When CdPbGeO4 (Pmc21) (under biaxial strain of +1.6% in the (100) plane, other dimensions fixed) is calculated with AM05, the density of states within about 0.4 eV of the Fermi level is 0.134 states/eV per atom.
When BaRuTe (P-6m2) is calculated with PBEsol, the lowest optical phonon at the zone centre (negative if imaginary) is 66.95 cm⁻¹.
When L12-ordered Fe3Pt is calculated with PBEsol, the magnetic moment is 2.02 μB/atom. In experiments on it, the saturation moment per atom is 2.24 μB (Cu3Au type, 0 K, ordered state).
When Lu4N2O3 (C2/m) is calculated with MACE-MPA-0 (machine-learned potential), the formation energy is -2.81 eV/atom.
When ZrHf2TaN4 (P2/m) is calculated with PBEsol, the computed band gap is 0.00 eV.
When ordered Sn0.25Ge0.75 (Imm2) is calculated with GFN1-xTB (tight binding), the volume is 26.1 Å³/atom.
We ran HSE12s on CaSc2Rh3 (P4/mmm) (lattice fixed to that of CaSc2Pt3) and found that its lowest optical phonon at the zone centre (negative if imaginary) is 69.18 cm⁻¹.
When InGa3N2As2 (R3m) is calculated with r2SCAN, the density of states within about 0.2 eV of the Fermi level is 0.173 states/eV per atom.
We ran PBEsol on Ba2CdO3 (Immm) and found that its electron effective mass is 0.35 m_e.
We ran RS-DDH on Rb2MnCl4Br2 (I4/mmm) and found that its magnetic moment is 0.33 μB/atom.
When CaAgZnSi2 (I-4m2) is calculated with MACE-MPA-0 (machine-learned potential), the lowest optical phonon at the zone centre (negative if imaginary) is 69.41 cm⁻¹.
When Cu2ZnI4 (I-42m) is calculated with PET-MAD-S 1.6 (machine-learned potential), the shear modulus (Hill average) is 12.43 GPa, the Young's modulus (Hill average) is 31.85 GPa, the elastic constant C11 is 32.97 GPa, the elastic constant C12 is 17.72 GPa, the elastic constant C13 is 20.47 GPa and the elastic constant C33 is 35.60 GPa.
We ran SG4 on TaNbAg (P4/nmm) and found that its formation energy is 0.12 eV/atom.
When PtAu (R-3m) (lattice fixed to that of PtPd) is calculated with r2SCAN (remark: without LO-TO splitting), the highest zone-center phonon is 212 cm-1.
When K2NaIrH6 (Fm-3m) is calculated with LDA, the mean electronic relative permittivity is 3.663, the long-wavelength refractive index (mean over directions) is 1.914 and the birefringence (extraordinary less ordinary index) is 0.000.
We ran TM on YCuAs (P63/mmc) and found that its volume is 18.4 Å³/atom.
We ran PBEsol on ordered Cs0.5K0.5S (Imm2) and found that its bulk modulus is 14 GPa.
We ran TASK on Ba2TiPtO6 (Fm-3m) (remark: doubtful) and found that its hole mass (harmonic mean over directions) is 2.027 m_e.
We ran HSE12 on Sn3PtS6Se2 (P3m1) (uniaxial strain ∥ [11-20]: +2.4%) and found that its computed smallest direct gap is 2.240 eV.
We ran r2SCAN on Cu3Au-type VPt3 (uniaxial strain ∥ [001]: +3%) and found that its density is 17.65 g/cm³, its mean distance to the nearest neighbour is 2.730 Å, its shortest distance from V to its first shell of neighbours is 2.730 Å, its longest distance from V to its first shell of neighbours is 2.785 Å and its mean transverse strain is -0.953 %.
We ran HSE06+D3 on 4H-tin disulfide (under +3.6% shear between [0001] and [1-100]) (remark: without LO-TO splitting) and found that its highest zone-center phonon is 371 cm-1. As measured, unstrained SnS2 (P-3m1) has a highest zone-centre phonon of 339 cm⁻¹ (single crystal, room-temperature far-infrared reflectivity).
We ran BEEF-vdW on Li2MgZnN2 (R3m) and found that its elastic constant C33 is 187.8 GPa, its elastic constant C44 is 97.19 GPa, its Poisson's ratio (Hill average) is 0.194, its longitudinal speed of sound in a polycrystal is 7.681 km/s, its transverse speed of sound in a polycrystal is 4.731 km/s and its elastic Debye temperature is 715.1 K.
We ran PBEsol on K2NiF4-type dicalcium silicate (uniaxial strain ∥ [110]: +0.8%) and found that its energy relative to the unstrained cell is 0.597 meV/atom and its uniaxial stress, positive in tension is 2.255 GPa.
When KNaLiVSe4 (I-4) is calculated with DD-r2SCANH, the computed band gap is 2.40 eV.
When WAl (Pm-3m) is calculated with PET-OMAD-S (machine-learned potential), the formation energy is 0.35 eV/atom.
We ran r2SCAN+D3(BJ)-ATM on Li5AgH4At2 (C222) (remark: without LO-TO splitting) and found that its highest zone-center phonon is 906 cm-1.
We ran PBEsol on Ni3Ge (P63/mmc) (uniaxial strain ∥ [1-100]: +1.2%) and found that its volume is 11.0 Å³/atom.
We ran PBEsol on LaYMo2N6 (Amm2) and found that its lowest optical phonon at the zone centre (negative if imaginary) is 83.98 cm⁻¹.
When LaBiO2Se (P21/m) (uniaxial strain ∥ [001]: -1.5%) is calculated with PBEsol, the volume is 20.6 Å³/atom.
When SrPt2SiAl (I-4m2) is calculated with PBEsol, the formation energy is -0.93 eV/atom.
We ran r2SCAN on BeCd2S3 (Cmc21) and found that its static dielectric constant is 9.0.
When GaB2P3 (P3m1) is calculated with SevenNet-0 (machine-learned potential), the volume is 14.1 Å³/atom.